DFT results

| formula | space group | system | functional | remark | result | experiment |
|---|---|---|---|---|---|---|
| ZrTiSi (zirconium titanium silicide) | I4/mmm | - | GGA-PBEsol | - | ΔEf -0.83 eV per atom | - |
| Hf2FeCd intermetallic | P4/mmm | - | GGA-PBEsol | - | ΔEf -0.17 eV per atom | - |
| Ga4Al2P3As3 | Pm | uniaxial [100] strain of +1.2% | r²SCAN | - | lattice constant a 6.894 Å; b 3.923 Å; cell length c 9.615 Å; ρ 4.154 g/cm³; mean nearest-neighbor separation 2.396 Å; shortest As–X distance (X in the first shell) 2.430 Å | - |
| YCuF6 | R-3 | - | SevenNet-l3i5 (machine-learned potential) | - | compression modulus 11 GPa | - |
| gamma-manganese monosulfide | P63mc | at 1 GPa | mBEEF | not the ground state | magnetization M 2.50 Bohr magnetons per atom | - |
| hexagonal tungsten carbide | P-6m2 | uniaxial [11-20] strain of +3% | GGA-PBEsol | - | V/N 10.5 Å^3/atom | unstrained WC (P-6m2): volume 10.38 Å³/atom (diffraction) |
| Pt3Hg5 intermetallic | Cmmm | - | r²SCAN-L | - | ΔEf 0.14 eV per atom | - |
| HfTaMn2 intermetallic | Cmmm | - | GGA-PBEsol | - | ρ 13.51 g/cm³; mean nearest-neighbor separation 2.632 Å | - |